revPBE+D3 run on zinc scandium sulfide ZnSc2S4 [Fd-3m, No. 227] finished: formation energy = -1.69 eV/atom
G₀W₀@r²SCAN run on Li2In2GeSe6 [Cc], on the r2SCAN+rVV10 structure finished: theoretical smallest direct gap = 2.75 eV; vs measured: band gap = 2.3 eV (powder)
r²SCAN0 run on HoAu3 [Pmmn] finished: volume = 19.4 Å3/atom; vs measured: volume = 19.13 Å³/atom (diffraction)
BEEF-vdW run on MnPSe3 [R-3] finished: theoretical smallest direct gap = 1.35 eV; vs measured: band gap = 2.29 eV (295 K, optical transmission)
r²SCAN, corrected for spin-orbit coupling run on potassium lead chloride (KPb2Cl5) [P2_1/c, No. 14] (remark: it relaxed far from the starting structure) finished: formation energy = -1.55 eV/atom
LAK run on zinc-blende cadmium telluride [F-43m, No. 216] (remark: without LO-TO splitting) finished: maximum zone-center phonon frequency (no LO-TO splitting) = 130 cm^-1; vs measured: highest zone-centre phonon = 141 cm⁻¹ (Raman scattering)
revPBE+D3 run on clinopyroxene CaFeSi2O6 finished: formation energy = -2.48 eV/atom; vs measured: formation enthalpy = -2845.4 kJ/mol (hedenbergite, 298 K)
DFT (LDA) run on rock-salt europium telluride finished: volume = 31.3 Å3/atom; vs measured: volume = 35.68 Å³/atom (diffraction)
vdW-DF-cx run on cesium silver vanadium sulfide Cs2AgVS4 [Fddd, No. 70] finished: cell parameter a = 5.759 Å, unit-cell parameter b = 13.864 Å, lattice parameter c = 23.913 Å; vs measured: a = 5.846, b = 13.943, c = 24.241 Å (diffraction, on the paper's own axes)
SCAN run on α-zirconium finished: isotropic modulus of rigidity = 38.0 GPa, isotropic Young's modulus = 101 GPa, Poisson's ratio of a randomly oriented polycrystal = 0.323, single-crystal elastic constant C11 = 151 GPa, single-crystal elastic constant C12 = 62.6 GPa, single-crystal elastic constant C13 = 66.1 GPa; vs measured: shear modulus = 36.4 GPa (α, hcp), Young's modulus = 94.5 GPa, Poisson's ratio = 0.34 (alpha, hcp), C11 = 143.4 GPa (hcp, single crystal, 298 K), C12 = 74 GPa (hexagonal, single crystal, 298 K), C13 = 67 GPa (experimental value quoted from Landolt-Börnstein)
B3LYP, Reuss's bound, as under hydrostatic pressure run on thallium arsenic selenide (Tl3AsSe3) [R3m, No. 160] (remark: it relaxed far from the starting structure) finished: K_0 = 4 GPa
B3LYP run on layered lithium cobalt oxide (remark: the highest polar mode's) finished: transverse optical phonon frequency at the Γ point = 610 cm^-1
DFT-PBEsol run on Ce-Co-In compound CeCoIn5 [P4/mmm, No. 123] finished: single-crystal elastic constant C33 = 141 GPa, single-crystal elastic constant C44 = 42.6 GPa, single-crystal elastic constant C66 = 50.8 GPa
r²SCAN0 run on perovskite rubidium cobalt fluoride (remark: in its own antiferromagnetic order) finished: total magnetic moment per atom = 0.00 μB/atom
PET-OMATPES (a learned potential that was trained on r²SCAN), at its own relaxed structure and not DFT's run on rhombohedral boron carbide [R-3m, No. 166] finished: volume = 7.4 Å3/atom
revPBE+D3 run on barium magnesium fluoride (BaMgF4) [Cmc2_1, No. 36] finished: volume = 15.2 Å3/atom; vs measured: volume = 14.47 Å³/atom (150 K, diffraction)
DFT (LDA) run on alpha-nickel(II) sulfide finished: cell parameter a = 3.381 Å, lattice parameter c = 5.006 Å; vs measured: a = 3.43, c = 5.33 Å (B8, high-temperature modification)
PBE0 run on lanthanum hexaboride (LaB6) [Pm-3m, No. 221] finished: single-crystal elastic constant C33 = 496 GPa, single-crystal elastic constant C44 = 88.2 GPa, single-crystal elastic constant C66 = 88.2 GPa; vs measured: C44 = 90.1 GPa (single crystal, 300 K, sound velocity)
revPBE run on Cr2 K3 P3 S12 [P2_1/c, No. 14] (remark: it relaxed far from the starting structure) finished: spin magnetic moment of Cr = 2.67 μ_B
SCAN run on skutterudite rhodium triantimonide finished: formation energy = -0.47 eV/atom; vs measured: formation enthalpy = -140 kJ/mol (give or take 0.022, by direct synthesis calorimetry)
revTPSS run on barium lanthanum indium sulfide BaLa2In2S7 [Pbam, No. 55] finished: theoretical band gap E_g = 1.36 eV
DFT-HSE06 run on LiIn [Fd-3m] finished: formation energy = -0.33 eV/atom
B3LYP run on celestite (strontium sulfate) finished: theoretical smallest direct gap = 8.22 eV
DFT-HSE06 run on thallium tantalum sulfide TlTaS3 [Pnma, No. 62] finished: theoretical band gap E_g = 1.23 eV; vs measured: optical gap = 0.78 eV (at an unstated temperature)